First-principles data

V3O4 (vanadium oxide) (Fmmm)
functional: r²SCAN+U
density: 5.09 g/cm³
energy relative to competing phases: 106 meV/atom

Ni2PtF6 (nickel platinum fluoride) (P4_2/mnm)
functional: r²SCAN+U
density: 6.37 g/cm³
energy relative to competing phases: 174 meV/atom

Zn4O2NF (P2_1/m)
functional: r2SCAN
modulus of elasticity in shear: 28 GPa
E-modulus: 78 GPa

Ba2GaSe3 (barium gallium selenide) (P2_1)
functional: r²SCAN+rVV10
magnetic moment per atom: 0.0 Bohr magnetons per atom

CaAg2HfO4 (calcium silver hafnium oxide) (Pbcm)
functional: r2SCAN
magnetic moment per atom: 0.0 Bohr magnetons per atom

YIn4N5 (yttrium indium nitride) (R3m)
functional: r2SCAN
average volume per atom: 16 Å^3/atom

intermetallic Mn3Al (P6_3/mmc), (30-31) surface plane
functional: r2SCAN
surface energy γ: 1.7 J m-2

Mo3BN5 (P1)
functional: r2SCAN
formation enthalpy: -0.7 eV/atom

Sr2Fe3As2O2 (I4/mmm)
functional: r2SCAN
formation enthalpy: -1.4 eV/atom

MoSi2O7 (Pnc2)
functional: r²SCAN+rVV10
formation enthalpy: -2.6 eV/atom

Cu4IrO4 (copper iridium oxide) (Pmmm)
functional: r2SCAN
formation enthalpy: -0.6 eV/atom

intermetallic V3In2Sn5 (Cmce)
functional: r2SCAN
average volume per atom: 23 Å^3/atom

Ta4Ir5As5 (tantalum iridium arsenide) (I-4), (110) surface plane
functional: PBEsol
remark: may be polar
surface energy γ: 1.8 J m-2

Sc2GaO4 (P-3)
functional: r2SCAN
formation enthalpy: -3.1 eV/atom

ilmenite-type lithium metaarsenate (R-3)
functional: diffusion Monte Carlo on cohesion (with LDA's fixed nodes)
E_coh (DMC): 4.40 eV/atom

D019 WCo3 (P6_3/mmc)
functional: r2SCAN
average volume per atom: 12 Å^3/atom
observed: volume 11.69 Å³/atom (diffraction)

Ti3CrC (titanium chromium carbide) (P2_1/m)
functional: r2SCAN
average volume per atom: 14 Å^3/atom

Ca2Cu5O7 (calcium copper oxide) (P2/m)
functional: r²SCAN+U+rVV10
maximum local magnetic moment: 0.62 μ_B
μ_0M: 0.00 T

Y2Mn2O3S2 (I-4m2)
functional: r2SCAN
maximum local magnetic moment: 3.84 μ_B
μ_0M: 0.00 T
ferromagnetic stabilization energy relative to the lowest competing magnetic order: -212 meV per magnetic atom

Ba4LaNi3O12 (barium lanthanum nickel oxide) (R-3m)
functional: r2SCAN
magnetic moment per atom: 0.1 Bohr magnetons per atom

VWN3 (Pca21)
functional: r2SCAN
formation enthalpy: -0.7 eV/atom

PtGaAl (R-3m), (01-12) surface
functional: r2SCAN
surface energy γ: 1.1 J m-2

Sn3NbTe5 (tin niobium telluride) (P1)
functional: r²SCAN+rVV10
calculated electronic band gap: 0.0 eV

ordered In0.25Al0.75Bi (P-43m)
functional: r²SCAN+rVV10
incompressibility: 44 GPa